Ca2Pd(PO4)2 in C2/m
functional: r2SCAN + spin-orbit coupling
valence-band spin-splitting energy: 0.00 meV
valence-band linear Rashba/Dresselhaus spin-splitting coefficient: 0.00 eV Å
conduction-band spin splitting: 0.00 meV
spin-splitting coefficient αCB: 0.00 eV Å

SrLaMnFeO6 in Pmma
functional: r2SCAN+U
computed direct band gap: 1.42 eV

YbMnO4 in I41/amd
functional: r2SCAN+U
μ_0M_s: 0.15 T
electron spin polarisation at εF: 100 %

BaSr2MoN4 in Pmn21
functional: r²SCAN
shortest Mo–N bond length: 1.85 angstrom
shortest Sr–N bond length: 2.43 angstrom
shortest Ba–N bond length: 2.54 angstrom

In₄IrCa in Pmma, orthorhombic
functional: r²SCAN
DOS(EF) (with SOC): 0.22 per eV per atom

Bi₂PtFeHf₂ in I-42d, tetragonal
functional: r²SCAN
shortest Fe–Bi bond length: 2.66 angstrom
shortest Hf–Fe bond length: 2.72 angstrom
shortest Hf–Pt bond length: 2.76 angstrom

Rb2CdNp2Se6 in C2/m
functional: r2SCAN+rVV10
atomic volume: 32.5 Å3/atom

GaCr₄W in F-43m, cubic
functional: r²SCAN
W 5d PDOS per atom integrated over occupied states: 5.0
EF-referenced center of mass of the occupied W 5d partial DOS: -2.70 eV
Cr 3d PDOS per atom integrated over occupied states: 5.2
EF-referenced center of mass of the occupied Cr 3d partial DOS: -2.37 eV
Ga 4s PDOS per atom integrated over occupied states: 1.0
EF-referenced center of mass of the occupied Ga 4s partial DOS: -8.09 eV

AuPd₃La₄ in Pmm2, orthorhombic
functional: r²SCAN
spectral width of the hyperbolic regime: 0.00 eV
average interband dielectric loss factor ε″ over the 800–2500 nm band: 24

Co₃Mo₄ in P6/mmm, hexagonal
functional: r²SCAN
PDOS(EF) of molybdenum 4d orbitals per eV per atom of Mo: 0.65
PDOS(EF) of cobalt 3d orbitals per eV per atom of Co: 0.69

Ga₂RuNi in Fm-3m, cubic
functional: r²SCAN
CIELAB lightness: 76
a* value: -1
colour coordinate b*: 8
C*ab: 8

MoTi₂Zr in P4/mmm, tetragonal
functional: r²SCAN
remark: elastically unstable
elastic modulus c11: 208 GPa
elastic modulus c12: 82.8 GPa
elastic modulus c13: 99.1 GPa
elastic modulus c33: 141 GPa
elastic modulus c44: -24.2 GPa
elastic modulus c66: 34.1 GPa

Pu₂Li₂Br₇ in P-1, triclinic
functional: r2SCAN+rVV10
shortest Li–Br bond length: 2.32 angstrom
shortest Pu–Br bond length: 2.91 angstrom

TaCuO₃ in Pnma, orthorhombic
functional: r²SCAN
bulk modulus (K): 192 GPa

CaY2Au4Al in R-3m
functional: r²SCAN
unscreened plasma frequency: 3.68 eV
vF,rms: 4.86 ×10⁵ m/s
ρλ: 19.8 ×10⁻¹⁶ Ω m²
ħω_p,min: 3.63 eV
plasma frequency along the direction where it is highest: 3.79 eV
ρλ product along the best axis: 18.6 ×10⁻¹⁶ Ω m²

ScSn in I41/amd
functional: r²SCAN
remark: metallic, and in good metals electrons carry most of the heat
K/G: 1.49
vl: 4.96 km s⁻¹
transverse wave speed cT: 2.95 km s⁻¹
Debye velocity: 3.26 km s⁻¹
characteristic Debye temperature Θ: 343 K
κph,min: 0.75 W/m·K

V₂Ca₂SrO₈ in R-3m, rhombohedral
functional: r²SCAN
remark: elastically unstable
elastic modulus c11: 127 GPa
elastic modulus c12: 62.1 GPa
elastic modulus c13: 77.8 GPa
elastic modulus c33: 244 GPa
elastic modulus c44: -4.8 GPa
elastic modulus c14: 10.6 GPa

GaIrNiSc in I-4m2, tetragonal
functional: r²SCAN
magnitude of CQ(Ni): 5.44 MHz
highest NQR transition frequency for Ni: 2.72 MHz
Vzz at the Ga nucleus: 0.57 ×10²¹ V/m²
EFG asymmetry (Ga): 0.00
magnitude of CQ(Ga): 2.37 MHz
highest NQR transition frequency for Ga: 1.19 MHz

Al₃AgSr in I4mm, tetragonal
functional: r²SCAN
modulus of elasticity in shear: 37.8 GPa
Young's modulus: 94.8 GPa
Poisson's ratio (μ): 0.25
density ρ: 4.21 g/cm^3
bulk modulus (K): 63.6 GPa
universal elastic anisotropy index: 0.41

LiSbSiO₅ in C2/c, monoclinic
functional: r²SCAN
magnitude of CQ(Sb): 85.6 MHz
highest NQR transition frequency for Sb: 23.4 MHz
Vzz at the Si nucleus: 1.07 ×10²¹ V/m²
EFG asymmetry (Si): 0.94

Bi₂Sb₂Te₃ in R-3m, rhombohedral
functional: r2SCAN+rVV10
imaginary part of the dielectric constant due to interband transitions at 0.5 eV: 44
imaginary part of the dielectric constant due to interband transitions at 0.75 eV: 45
imaginary part of the dielectric constant due to interband transitions at 1 eV: 46
imaginary part of the dielectric constant due to interband transitions at 1.25 eV: 53
imaginary part of the dielectric constant due to interband transitions at 1.5 eV: 60
imaginary part of the dielectric constant due to interband transitions at 2 eV: 44

AgY₂C in R-3m, rhombohedral
functional: r²SCAN
R at λ = 450 nm: 49 %
R at λ = 550 nm: 46 %
R at λ = 633 nm: 45 %
R at λ = 650 nm: 45 %

VTlAsO₆ in C2, monoclinic
functional: HSE
computed VBM–CBM gap: 1.68 eV

tricalcium uranate in P2₁/c, monoclinic
functional: r²SCAN
atomic volume: 14.1 Å3/atom
measured: Ca3UO6 (P21): volume 14.16 Å³/atom (diffraction)

gadolinium oxybromide in P4/nmm, tetragonal, 155Gd nuclear gamma resonance (NGR) spectrum
functional: r2SCAN+rVV10
Gd Mössbauer isomer shift with respect to a source in SmPd₃: 0.52 mm/s
nuclear quadrupole coupling constant of gadolinium: 6.49 mm/s
Vzz at the Gd nucleus: 14.7 ×10²¹ V/m²
EFG asymmetry (Gd): 0.00

C₈H₁₀FeN₄O₆S₂ in P-1, triclinic
functional: HSE
computed direct band gap: 3.34 eV

AuMg₂Sr₂ in C2/c, monoclinic
functional: r²SCAN
CIELAB lightness: 84
a* value: -2
colour coordinate b*: 4
C*ab: 5

SnZnMg₂F₈ in Cmmm, orthorhombic
functional: r2SCAN shifted to the HSE06 gap
refractive index na at 589 nm: 1.61
RI at 589 nm (along b): 1.61
real part of the refractive index for E ∥ c at 589 nm: 1.64

CrKRb₂F₆ in Fm-3m, cubic
functional: r2SCAN+U
shortest Cr–F bond length: 1.91 angstrom
shortest K–F bond length: 2.49 angstrom
shortest Rb–F bond length: 3.13 angstrom

Ni₁₂Mn₃Ge in P4/mmm, tetragonal
functional: r²SCAN
Mn 3d PDOS per atom integrated over occupied states: 5.7
EF-referenced center of mass of the occupied Mn 3d partial DOS: -2.59 eV
Ni 3d PDOS per atom integrated over occupied states: 8.8
EF-referenced center of mass of the occupied Ni 3d partial DOS: -2.16 eV
Ge 4s PDOS per atom integrated over occupied states: 1.5
EF-referenced center of mass of the occupied Ge 4s partial DOS: -9.90 eV

C₂₀H₂₀N₆O₈Zn in P-1, triclinic
functional: r2SCAN+rVV10
elastic modulus c44: 6.4 GPa
elastic modulus c55: 24.5 GPa
elastic modulus c66: 6.1 GPa
elastic modulus c14: -5.6 GPa
elastic modulus c15: 1.9 GPa
elastic modulus c16: 2.1 GPa

Ru₂Cr in C2/m, monoclinic
functional: r²SCAN
atomic volume: 13.4 Å3/atom